hybrid DFT (HSE06) gives CaHf$_8$S$_{16}$ (calcium hafnium sulfide) (space group P$\bar{3}$m1, no. 164) a calculated band gap of 0.00 eV. hybrid DFT (HSE06) predicts that BaF2 (space group P63/mmc) has a calculated band gap of 7.99 eV. When BaF2 (Fm-3m) is measured, the band gap is 10.59 eV. r2SCAN+U predicts that Li$_3$CoMnO$_5$ (lithium cobalt manganese oxide) (space group C2/m, no. 12) has a calculated band gap of 2.42 eV. hybrid DFT (HSE06) gives K$_2$As$_2$P (space group Fmmm, no. 69) a calculated band gap of 0.99 eV. r2SCAN+rVV10 gives the Na-Ca-Zn-Bi compound Na$_2$CaZnBi$_2$ (space group Pmc2$_1$, no. 26) a calculated band gap of 0.00 eV. DFT (r2SCAN) gives Cs2CoPu3O12 (space group R-3m) a calculated band gap of 0.00 eV. hybrid DFT (HSE06) gives CaMo$_6$Te$_8$ (calcium molybdenum telluride) (space group R$\bar{3}$, no. 148) a calculated band gap of 0.00 eV. r2SCAN+rVV10 gives Ba5In4Bi5 (space group P4nc) a calculated band gap of 0.00 eV. Experiment gives it a band gap of 0 eV (a metal, no gap). hybrid DFT (HSE06) predicts that LiLa$_5$Si$_4$ON$_{10}$ (space group P1, no. 1) has a calculated band gap of 3.42 eV. r2SCAN+rVV10 gives Cs3AcBi2Te6 (space group C2/m) a calculated band gap of 2.18 eV. hybrid DFT (HSE06) predicts that hexagonal delafossite CuScO$_2$ has a calculated band gap of 3.67 eV. In experiments on CuScO2 (3-layer polytype, R-3m), the optical gap is 3.88 eV (powder, UV-vis absorption spectra). hybrid DFT (HSE06) predicts that Na2Nb3F9 (space group C2/m) has a calculated band gap of 2.23 eV. hybrid DFT (HSE06) gives Cu$_3$Nb$_2$O$_8$ (copper niobium oxide) (space group P$\bar{1}$, no. 2) a calculated band gap of 3.51 eV. As measured, Cu3Nb2O8 (P-1) has a band gap of 2.5 eV (film, 145 nm, 295 K, UV-vis absorption edge). hybrid DFT (HSE06) gives K$_4$PaU$_3$Se$_8$ (potassium protactinium uranium selenide) (space group R$\bar{3}$m, no. 166) a calculated band gap of 0.00 eV. DFT (r2SCAN) gives La$_2$Zn$_4$AlGe$_3$ (lanthanum zinc aluminum germanide) (space group P$\bar{4}$m2, no. 115) a calculated band gap of 0.00 eV. hybrid DFT (HSE06) gives HoCuS$_2$ (holmium copper sulfide) (space group Pnma, no. 62) (remark: 4f levels left out) a calculated band gap of 2.63 eV.